Simulation summary

We ran DFT-r2SCAN on hexagonal Ti3HgC2 (#194) and found that its formation energy per atom is -0.81 eV per atom. When K4Na2TeO6 (P21/c) is calculated with DFT-r2SCAN, the shear elastic modulus is 28 GPa and the Young's modulus is 72 GPa. When hexagonal Ca5La (#187) is calculated with the RPA on formation and cohesion (on r2SCAN's orbitals), the RPA formation energy is 0.04 eV per atom. When the (100) surface plane of tetragonal BeZnSi2P4 (#82) is calculated with DFT-r2SCAN, the surface formation energy is 1.12 J m⁻². We ran DFT-r2SCAN on hexagonal Hf9W4As (#194) and found that its shear elastic modulus is 73 GPa and its Young's modulus is 189 GPa. We ran DFT-r2SCAN on Al2SiTe (C2/m) (no spin) and found that its calculated E_gap is 0.44 eV. We ran DFT-HSE06 on trigonal ordered MoTe0.5Se1.5 (#156) and found that its calculated Eg (direct) is 1.35 eV and its calculated SOC-corrected band gap is 1.05 eV. In the lab, MoTe0.5Se1.5 (alloy, P63/mmc) shows an optical gap of 1.42 eV (1 layer, photoluminescence peak). We ran DFT-HSE06 on orthorhombic calcium iridate (#63) and found that its calculated E_gap is 1.32 eV. Experimentally, it has a band gap of 0.34 eV (post-perovskite, resistivity).